First-principles data

compound	space group	case	measured	method	remark	result
SrPd5	P6/mmm	-	volume = 18.66 Å³/atom (diffraction)	r²SCAN	-	volume 18.6 Å³/atom
hcp Mg	P63/mmc	+4.5% biaxial strain in the (10-10) plane	-	LDA	-	density of states within about 0.2 eV of the Fermi level 0.432 states/eV per atom; mean Fermi velocity 9.977 10⁵ m/s; Drude plasma energy (mean over directions) 8.113 eV; resistivity times mean free path, ρλ (mean over directions) 9.140 10⁻¹⁶ Ω m²
Cd₂HgS₃	I4̄m2	-	-	GGA-PBEsol	-	formation energy -0.47 eV/atom
ordered Ga₀.₂₅Al₀.₇₅As	P4̄m2	-	Ga0.25Al0.75As (alloy, F-43m): smallest direct gap = 2.42 eV (300 K, Schottky barrier photoresponse)	LDA	-	calculated smallest direct gap 1.328 eV
tetragonal titanium hydride	-	-	-	GGA-PBEsol	doubtful	mean Fermi velocity 2.410 10⁵ m/s
cubic barium fluoride	-	at 8 GPa	BaF2 (Fm-3m) at ambient pressure: volume = 19.86 Å³/atom (diffraction)	GGA-PBEsol	-	volume 17.4 Å³/atom
Ca₄S₃O	Pm3̄m	-	-	revPBE+D3(BJ)	-	volume 20.4 Å³/atom
Pt2Si	I4/mmm	-	-	GGA-PBEsol	-	bulk modulus 231 GPa
NaCl-type barium selenide	-	-1.5% uniaxial strain along [110], other dimensions held	unstrained BaSe (NaCl type, Fm-3m): band gap = 3.42 eV (single crystal, 2 K, indirect, X conduction band to Γ valence band)	HSE06@PBE	-	calculated band gap 2.65 eV
γ-titanium aluminide	-	at 15 GPa	TiAl (phase not stated) at ambient pressure: resistivity = 48.5 μΩ cm (fused sample)	GGA-PBEsol	-	resistivity at 300 K 16.5 μΩ cm
WSi	Pm3̄m	-	-	LDA	-	volume 13.7 Å³/atom
GeSi7	P3m1	-	-	GGA-PBEsol	-	bulk modulus 91 GPa